- LiCuAg3Zn4 intermetallic (Imm2, no. 44): DFT (r2SCAN) cell volume per atom 15 Å3/atom
- TaMn2Ga (Fm-3m), Ti substituting for Ta, 1 in 8: SCAN+rVV10 (remark: doubtful) average DOS within approximately ±0.4 eV of the Fermi level 0.582 states/eV per atom, spin polarisation near the Fermi level -8.48 %, M_tot per cell 41.55 μ_B, highest spin magnetic moment among all atomic sites 3.188 μ_B
- orthorhombic ZnCu2SiS4, O substituting for S (site 2 of 3), on 1 of 16 sublattice sites: hybrid DFT (HSE06) substitutional energy -1.5 eV
- Ni3V2O8 (Cmce), N substituting for O (site 2 of 3), 1 in 16: DFT (PBEsol) substitutional energy 3.6 eV
- Mg2MnI4Br2 (C2/m): SCAN+rVV10 net magnetization 0.6 Bohr magnetons per atom
- Ir3Co intermetallic (I4/mmm, no. 139), (1 0 0) face, 7.5 Å thick: mBEEF electron work function 5.4 eV
- Sn3F8 (P21/c), As substituting for Sn (6-fold site), 1 in 12: N12-SX calculated maximum gap around the Fermi energy 1.656 eV, calculated highest occupied to lowest unoccupied eigenvalue gap 1.385 eV, M_tot per cell 1 μ_B
- LuSeO3F (P2_1/m, no. 11), (0 1 0) face, 10.3 Å thick: DFT (r2SCAN) E_surf 0.5 J/m2
- orthorhombic TiCaO3, Sr substituting for Ca, on 1 of 8 sublattice sites: DFT (r2SCAN) a 5.457 Å, cell parameter along the b axis 7.651 Å, c-axis lattice parameter 5.393 Å, average distance from the impurity site to the 8 nearest atoms 2.590 Å, volume change per atom 1.051 %
- T′-La2CuO4 (I4/mmm): hybrid DFT (HSE06) average DOS within approximately ±0.4 eV of the Fermi level 0.088 states/eV per atom
- gadolinium scandium oxide (GdScO3) (P2_1/m, no. 11): rigid-ion Morse (force field) cell volume per atom 14 Å3/atom; vs experiment: GdScO3 (Pnma): volume = 12.47 Å³/atom (diffraction)
- ZnCu2SiTe2Se2 (P1, no. 1): PET-OMAD-S (machine-learned potential) ΔE_f -0.2 eV per atom
- Au7Ag3 (P-1): DFT (PBEsol) average DOS within approximately ±0.4 eV of the Fermi level 0.259 states/eV per atom
- Fr4RbBr5 (Immm), (010) surface, 7.3 Å film: sX-LDA calculated minimum direct band gap 4.640 eV
- hafnium zirconium carbide (HfZr2C3), film with its surfaces parallel to the (10-10) planes, approx. thickness: 11 Å, orientation: {211} (parent cubic basis), substitution: Ge for outermost C: hybrid DFT (HSE06) calculated bandgap energy 0.0 eV
- AlGa2P2Sb (Cm, no. 8), (0 1 0) face, 6.0 Å thick: DFT (r2SCAN) E_surf 0.8 J/m2
- Y2Pd5PtSi (Cm): PET-MAD-S 1.6 (machine-learned potential) ΔE_f -1.0 eV per atom
- CaPd2Sn intermetallic (Pmmn, no. 59), neutral Pd-on-Sn antisite, 32 atoms per supercell, pure elements as reference: hybrid DFT (HSE06) (remark: doubtful: it includes the strain energy of another functional's geometry) E_form 1.3 eV
- RbMgBO3 (P213): DD-RSH-CAM calculated maximum gap around the Fermi energy 8.849 eV, calculated highest occupied to lowest unoccupied eigenvalue gap 8.849 eV
- W3Mo2 (Fmmm), (010) surface, 8.9 Å film: DFT (r2SCAN) (remark: doubtful) average DOS within approximately ±0.2 eV of the Fermi level 0.775 states/eV per atom
- YPd3Au4 intermetallic (Immm, no. 71), (1 0 0) face, 7.9 Å thick: hybrid DFT (HSE06) average DOS within approximately ±0.2 eV of the Fermi level 0.281 states/eV per atom
- tungsten titanium carbide (WTiC2) (Pmm2, no. 25), neutral W vacancy, 32-site supercell: BEEF-vdW average DOS within approximately ±0.4 eV of the Fermi level 0.632 states/eV per atom
- cesium uranium titanium telluride (CsUTiTe5) (Pmma, no. 51), neutral H at an interstitial site, 32 atoms per supercell, pure elements as reference: MACE-MPA-0 (machine-learned potential) E_form 0.7 eV
- ScW2Al4 (I4/mmm), Zn substituting for Al, 1 in 16: DFT (r2SCAN) a 6.597 Å, c-axis lattice parameter 5.288 Å, average distance from the impurity site to the 9 nearest atoms 2.720 Å, volume change per atom -0.261 %